Simulation summary

Q: What does HSE06 give for a 2D slab of rhombohedral bismuth telluride (R-3m) (1 layer thick)?
A: The ionization energy is 5.77 eV.
In the lab, Bi2Te3 (R-3m) shows an ionisation energy of 5.3 eV (photoemission threshold).

Q: What does HSEsol give for a 2D slab of indium monosulfide (P63/mmc) (1 layer thick)?
A: The ionization energy is 7.02 eV.

Task: estimate the PBE result for a (110)-cut slab of indium arsenide (thickness ≈ 13 Å, Sb substituted for the outermost As).
Answer: ionization energy 4.52 eV

Task: estimate the HSEsol result for a neutral Sn-on-Se antisite defect (next to 1 Ge and 2 Sn) in a sheet of Sn2GeSe6 (27-atom simulation cell) (remark: doubtful).
Answer: ionization energy 5.04 eV

Q: What does HSE06@PBE give for the (100) surface of SnSiO4 (P-421m) (9.1 Å film)?
A: The ionization energy is 8.75 eV.

Q: What does HSE06 give for a sheet of BN (P-6m2) (1 layer)?
A: The ionization energy is 6.59 eV.

Q: What does rev-vdW-DF2 give for In2GaAs3(100) (I-4m2) (film thickness 8.3 Å)?
A: The ionization energy is 4.98 eV.

Task: estimate the HSE06@PBE result for aluminum monoxycarbide(11-20) (P-6m2) (film thickness 10.4 Å).
Answer: ionization energy 5.88 eV

Q: What does rev-vdW-DF2 give for HZO(100) (Cmmm) (film thickness 13.8 Å)?
A: The ionization energy is 7.61 eV.

Task: estimate the PBE0@PBE result for zinc-blende ZnS(110) (film thickness 3.8 Å).
Answer: ionization energy 7.31 eV
In the lab, it shows an ionisation energy of 7.5 eV ((110) face, photoemission).

Q: What does r2SCAN+rVV10 give for Ga2AsSb(11-20) (P3m1) (film thickness 8.3 Å)?
A: The ionization energy is 5.18 eV.

Q: What does r2SCAN give for Al4As3Sb(010) (Cm) (film thickness 6.2 Å)?
A: The ionization energy is 5.47 eV.

Q: What does HSE06 give for the (010) surface of YScO3 (P21/m) (3.7 Å film)?
A: The ionization energy is 6.19 eV.

Task: estimate the LDA result for a 2D slab of As4S3Se3 (Cm) (2-layer slab).
Answer: ionization energy 5.50 eV

Q: What does PBE give for AlBNP(11-20) (P3m1) (film thickness 7.9 Å)?
A: The ionization energy is 5.21 eV.

Q: What does rVV10 give for a 2D slab of SnGeSb4Se8 (C2/m) (1 layer thick)?
A: The ionization energy is 5.46 eV.